Within PET-OMAD-S+D3(BJ) (machine-learned potential), Cd3STe2 (space group Imm2) (remark: without LO-TO splitting) is found to have a highest zone-center phonon frequency of 280 cm-1. Within PBEsol, K$_{3}$RbAu$_{2}$Sb$_{2}$ (space group Pm, No. 6) is found to have a lowest optical phonon at the zone centre (negative if imaginary) of 30.73 cm⁻¹. NiAs-type PtSn ((11-20) plane strained biaxially by +1.6%) was studied in revTPSS, where its volume equals 20.3 Å³/atom. Measurements on unstrained PtSn (P63/mmc) find a volume of 19.78 Å³/atom (diffraction). Within r²SCAN, LuCu$_{2}$ (space group Fd-3m, No. 227) (remark: doubtful: the k-mesh, or the interpolation on it, may be too coarse) is found to have a phonon-limited resistivity at 300 K of 26.5 μΩ cm. Sc$_{4}$ZnCd$_{3}$Sn$_{4}$ (space group Imm2, No. 44) was studied in PET-MAD-S 1.6 (machine-learned potential), where its volume equals 21.3 Å³/atom. MoIr$_{3}$ (space group Pm-3m, No. 221) was studied in PBEsol, where its bulk modulus equals 371 GPa. Within MACE-MPA-0 (machine-learned potential), Sc4AgZn (space group P4/mmm) is found to have a shear modulus (Hill average) of 28.38 GPa, a Young's modulus (Hill average) of 72.21 GPa, an elastic constant C11 of 80.67 GPa, an elastic constant C12 of 34.46 GPa, an elastic constant C13 of 44.79 GPa and an elastic constant C33 of 66.08 GPa. CeCoSi3 (space group Fmm2) was studied in PBEsol, where its density of states within about 0.4 eV of the Fermi level equals 1.453 states/eV per atom and its highest zone-centre vibration of the computed cell equals 422.3 cm⁻¹. MgCd$_{2}$Zn$_{3}$Te$_{6}$ (space group P3m1, No. 156) was studied in r²SCAN, where its mean electron effective mass equals 0.12 m_e. Li$_{3}$SbSe$_{2}$S$_{2}$ (space group Fmm2, No. 42) was studied in vdW-DF3-opt2, where its energy of mixing from Li3SbS4 and Li3SbSe4 in the I-42m structure equals 2.424 meV/atom. SrCaB$_{4}$C$_{4}$ (space group I422, No. 97) was studied in SG4, where its longitudinal speed of sound in a polycrystal equals 9.000 km/s, its transverse speed of sound in a polycrystal equals 5.428 km/s and its elastic Debye temperature equals 803.2 K. Within HISS+SOC, CaB$_{2}$SnO$_{6}$ (space group R-3c, No. 167) is found to have a calculated smallest direct gap of 7.556 eV. MgZnHgO$_{3}$ (space group P2/m, No. 10) was studied in r²SCAN, where its lattice constant a equals 5.398 Å, its lattice constant b equals 3.122 Å, its lattice constant c equals 8.668 Å, its density equals 7.864 g/cm³, its mean distance to the nearest neighbour equals 2.045 Å and its β of the conventional cell equals 102.0 °. Cu$_{2}$SnTe$_{3}$ (space group Imm2, No. 44) ((010) plane strained biaxially by +3%) was studied in r²SCAN, where its lattice constant a equals 4.493 Å, its lattice constant b equals 12.73 Å, its lattice constant c equals 6.264 Å, its density equals 5.826 g/cm³, its mean distance to the nearest neighbour equals 2.637 Å and its shortest distance from Cu to its first shell of neighbours equals 2.602 Å. Experimentally, Cu2SnTe3 (Imm2) has a = 4.274, b = 12.833 Å (powder XRD, on the paper's own axes). Experimentally, unstrained Cu2SnTe3 (tetragonal) has a density of 6.27 g/cm³ (calculated from X-ray cell). Te$_{4}$Sb$_{3}$AsCl$_{4}$ (space group Cm, No. 8) ((001) plane strained biaxially by -1%) was studied in rVV10, where its volume equals 31.2 Å³/atom. Within PBEsol, Ga$_{2}$GeTe (space group I-42d, No. 122) ((001) plane strained biaxially by +2%) (remark: without LO-TO splitting) is found to have a highest zone-center phonon frequency of 277 cm-1.